Calculated properties

calcium ferrate(IV) (P2_1/m, No. 11) / r2SCANh / r2SCANh band gap: 1.06 eV / ΔE_g (smallest vertical gap minus band gap, r²SCANh): 0.41 eV
Ba6FeO7 (Immm, No. 71) / r2SCANh / r2SCANh band gap: 1.50 eV / ΔE_g (smallest vertical gap minus band gap, r²SCANh): 0.43 eV
Li3Fe2As3O8 (Pm, No. 6) / r2SCANh / r2SCANh band gap: 2.54 eV / ΔE_g (smallest vertical gap minus band gap, r²SCANh): 0.00 eV
Nb2Te2I3Cl3 (P-1) / r2SCANh / r2SCANh band gap: 1.59 eV
MnVO3-I / r2SCANh / r2SCANh band gap: 1.59 eV / ΔE_g (smallest vertical gap minus band gap, r²SCANh): 0.08 eV
LiMnTiI6 (P312, No. 149) / r2SCANh / r2SCANh band gap: 1.56 eV / ΔE_g (smallest vertical gap minus band gap, r²SCANh): 0.00 eV
Ni2ScSbO6 (R3, No. 146) / r2SCANh / r2SCANh band gap: 4.08 eV / ΔE_g (smallest vertical gap minus band gap, r²SCANh): 0.04 eV
KFeIO6 (P312, No. 149) / r2SCANh / r2SCANh band gap: 1.24 eV / ΔE_g (smallest vertical gap minus band gap, r²SCANh): 0.10 eV
CsMn2AsTe (I4mm, No. 107) / r2SCANh / r2SCANh band gap: 1.77 eV / ΔE_g (smallest vertical gap minus band gap, r²SCANh): 0.09 eV
vanadium tribromide (P-1, No. 2) / r2SCANh / r2SCANh band gap: 1.78 eV / ΔE_g (smallest vertical gap minus band gap, r²SCANh): 0.00 eV
Mn4Ta2O9 (P-3c1) / r2SCANh / r2SCANh band gap: 3.69 eV / ΔE_g (smallest vertical gap minus band gap, r²SCANh): 0.00 eV; vs measured: band gap = 3.5 eV (powder, UV-vis diffuse reflectance)
Ba4MnO5 (Pmmn, No. 59) / r2SCANh / r2SCANh band gap: 1.25 eV / ΔE_g (smallest vertical gap minus band gap, r²SCANh): 0.00 eV